DFT results

At the DFT (r2SCAN) level, tetragonal Ag-In-Sn compound Ag3In2Sn [P4/mmm, No. 123] (uniaxial strain ∥ [100]: +0.75%) shows a lattice constant c of 12.90 Å, a density of 8.890 g/cm³, a mean distance to the nearest neighbour of 3.049 Å, a shortest distance from Ag to its first shell of neighbours of 3.037 Å, a longest distance from Ag to its first shell of neighbours of 3.157 Å and a mean transverse strain of -0.309 %. According to rSCAN, rhombohedral ordered Cd0.4Zn0.6Se [R3m, No. 160] (remark: doubtful: it includes the strain energy of another functional's geometry) has a formation energy of -0.77 eV per atom. According to DFT (r2SCAN), ZnO [F-43m] has a volume of 11.8 Å³ per atom. When ZnO (P63mc) is measured, the volume is 11.90 Å³/atom (293 K, diffraction). According to SevenNet-0 (machine-learned potential), monoclinic NaSc2AuO4 (sodium scandium gold oxide) [C2/m, No. 12] has a volume of 14.4 Å³ per atom. At the DFT (PBEsol) level, monoclinic ordered Mg0.5Zn0.5O [Cm, No. 8] shows a lowest optical phonon at the zone centre (negative if imaginary) of 99.83 cm⁻¹, a mean electronic relative permittivity of 3.767 and a long-wavelength refractive index (mean over directions) of 1.941. According to DFT (PBEsol), GeSe2 [I-42d] (remark: doubtful: it relaxed to a cell whose proportions differ from the given one's by over 8%) has a bulk modulus of 18 GPa. According to DFT (PBEsol), GaAlP2 [P-4m2] (remark: without LO-TO splitting) has a highest zone-center phonon of 434 cm⁻¹. At the HSE06@PBE level, a 2D sheet of ordered InTe0.25Se0.625S0.125 (uniaxial strain of +3% in the sheet plane, transverse to the shortest primitive vector, no Poisson relaxation) shows a calculated band gap of 2.03 eV. According to DFT (PBEsol), Chevrel-phase NaMo6Se8 (under biaxial strain of +1.2% in the (0001) plane) has a volume of 20.6 Å³ per atom. Experiment gives unstrained NaMo6Se8 (R-3) a volume of 20.66 Å³/atom (300 K, diffraction). At the PBE+D3(BJ) level, orthorhombic NbW2MoSe8 (niobium tungsten molybdenum selenide) [Imm2, No. 44] (at 3 GPa) shows a volume of 19.1 Å³ per atom. According to DFT (PBE), rhombohedral Ge3C [R3m, No. 160] has a volume of 17.9 Å³ per atom. According to GLLB-SC, rosiaite-type SrSb2O6 (remark: doubtful) has a hole mass (harmonic mean over directions) of 5.107 m_e.